{"formula": "SnPbSSe", "sg": "Pm", "xc": "LDA", "bulk modulus K [GPa]": 41}
{"formula": "hcp rhodium metal", "case": "under an applied pressure of 6 GPa", "xc": "MEAM (force field)", "remark": "without LO-TO splitting", "maximum zone-center phonon frequency (no LO-TO splitting) [cm-1]": 333}
{"formula": "defect chalcopyrite mercury gallium selenide", "case": "+1.5% [001] uniaxial strain, lateral dimensions fixed", "xc": "PBEsol", "⟨dNN⟩ [Å]": 2.464, "shortest Ga–neighbor distance in the first coordination shell [Å]": 2.430, "maximum first-shell Ga–neighbour separation r_max [Å]": 2.436}
{"formula": "NaAuAs", "sg": "P6_3/mmc", "xc": "r2SCAN", "D_calc [g/cc]": 7.199, "⟨dNN⟩ [Å]": 2.736, "unit-cell parameter a [Å]": 4.274, "cell parameter along the c axis [Å]": 8.599, "average nearest-neighbor distance at the 3-coordinate Au site [Å]": 2.468}
{"formula": "Cd2PbP2", "sg": "P-4m2", "xc": "PBE", "D_calc [g/cc]": 6.881, "⟨dNN⟩ [Å]": 2.800, "unit-cell parameter a [Å]": 3.901, "cell parameter along the c axis [Å]": 7.831, "average nearest-neighbor distance at the 5-coordinate Cd site [Å]": 2.802}
{"formula": "LiMgAuSn", "sg": "F-43m", "xc": "LDA", "DOS within ~0.2 eV of EF [states/eV per atom]": 0.178, "avg. Fermi velocity vF [10⁵ m/s]": 8.112}
{"formula": "spinel cadmium indate", "case": "+0.75% isotropic strain within the (110) plane", "xc": "PBE", "cell volume per atom [A^3/atom]": 14.5, "lab value": "unstrained CdIn2O4 (Fd-3m): volume 13.75 Å³/atom (diffraction)"}
{"formula": "TbMn4Co3O12", "sg": "Im-3", "xc": "r2SCAN", "remark": "4f levels left out", "computed k-mesh bandgap (can be wider than the actual bandgap, values under 0.1 eV given as 0) [eV]": 0.00}
{"formula": "TiSiO4", "sg": "F-43m", "xc": "r2SCAN", "Poisson's ratio (Voigt–Reuss–Hill average)": 0.394, "polycrystalline longitudinal elastic wave velocity vl [km/s]": 9.150, "isotropic aggregate VS [km/s]": 3.824, "Debye characteristic temperature from elastic data [K]": 470.9}
{"formula": "HfTiMoN3", "sg": "P3m1", "xc": "RPBE", "formation energy per atom [eV/atom]": -1.22}
{"formula": "HfSn3O8", "sg": "C222", "xc": "SevenNet-l3i5 (machine-learned potential)", "cell volume per atom [A^3/atom]": 14.2}
{"formula": "SbBN2", "sg": "R3m", "xc": "r2SCAN", "cell volume per atom [A^3/atom]": 10.6}
{"formula": "SiGe", "sg": "P6_3/mmc", "xc": "PBE", "cell volume per atom [A^3/atom]": 18.4}
{"formula": "tantalum phosphide", "sg": "I4_1md", "xc": "r2SCAN", "bulk modulus K [GPa]": 215, "lab value": "bulk modulus 225 GPa (synchrotron XRD in a diamond anvil cell)"}
{"formula": "InGaAsCl", "sg": "R3m", "xc": "rev-vdW-DF2", "me* [m₀]": 0.54}
{"formula": "SnSiGe2", "sg": "P6_3mc", "case": "under biaxial strain of +1.6% in the (0001) plane, other dimensions fixed", "xc": "PBEsol", "DOS within ~0.2 eV of EF [states/eV per atom]": 0.042, "E_strained − E_unstrained [meV/atom]": 5.846, "mean in-plane stress σ∥ (positive = tensile) [GPa]": 2.381}
{"formula": "KAg2AsO4", "sg": "I-42m", "xc": "LDA", "formation energy per atom [eV/atom]": -1.11}
{"formula": "In5N2P2As", "sg": "I-4m2", "xc": "MACE-MPA-0 (machine-learned potential)", "cell volume per atom [A^3/atom]": 22.3}
{"formula": "Ga", "sg": "Cmce", "case": "-1% biaxial strain in the (100) plane", "xc": "SevenNet-0 (machine-learned potential)", "remark": "doubtful: it relaxed to a cell whose proportions differ from the given one's by over 8%; without LO-TO splitting", "maximum zone-center phonon frequency (no LO-TO splitting) [cm-1]": 186, "lab value": "unstrained Ga (Cmce): highest zone-centre phonon 246 cm⁻¹ (Raman scattering)"}
{"formula": "ZnCdSi", "sg": "Fmmm", "xc": "AM05", "remark": "doubtful: it includes the strain energy of another functional's geometry", "formation energy per atom [eV/atom]": 0.28}
{"formula": "trigonal magnesium antimonide", "case": "-3% isotropic strain within the (10-10) plane", "xc": "LAK", "remark": "without LO-TO splitting", "maximum zone-center phonon frequency (no LO-TO splitting) [cm-1]": 258}
{"formula": "Co2Ni5Al7", "sg": "P2/m", "case": "-1.2% isotropic strain within the (010) plane", "xc": "LDA", "DOS within ~0.4 eV of EF [states/eV per atom]": 0.501, "E_strained − E_unstrained [meV/atom]": 2.096, "mean in-plane stress σ∥ (positive = tensile) [GPa]": -2.149}
{"formula": "MgPb2O3", "case": "sheet", "xc": "PBE+D3(BJ)", "computed Eg [eV]": 2.74}
{"formula": "Li8TaO6", "sg": "R-3", "xc": "PET-OMat-S (machine-learned potential)", "frequency of the lowest Γ-point optical mode (negative values denote imaginary frequencies) [cm-1]": 182.6}
{"formula": "W7Mo", "sg": "C2/m", "case": "[010] axis strained uniaxially by +0.8%", "xc": "PBE", "maximum first-shell W–neighbour separation r_max [Å]": 2.767, "mean ε_trans [%]": -0.233}
{"formula": "YIn2N3", "sg": "P-3m1", "xc": "LDA", "formation energy per atom [eV/atom]": -0.68}
{"formula": "Mn2V2CP2", "sg": "P-62m", "xc": "PBE", "formation energy per atom [eV/atom]": -0.57}
{"formula": "Ni6BC2", "sg": "P-62m", "xc": "PBEsol", "formation energy per atom [eV/atom]": 0.10}
{"formula": "In2AlGaSSe3", "sg": "P3m1", "case": "+1.6% uniaxial strain along [1-100], other dimensions held", "xc": "PBE+D3(BJ)", "computed Eg^dir [eV]": 0.524}
{"formula": "SnSi7C8", "sg": "R3m", "xc": "PBEsol+D3(BJ)", "remark": "doubtful: it includes the strain energy of another functional's geometry", "formation energy per atom [eV/atom]": -0.07}
{"formula": "TaSnSe4", "case": "2D sheet", "xc": "r2SCAN", "DOS within ~0.2 eV of EF [states/eV per atom]": 0.243}
{"formula": "Li5PS4Cl2", "sg": "Amm2", "xc": "GW (G0W0@PBE)", "computed Eg [eV]": 4.69}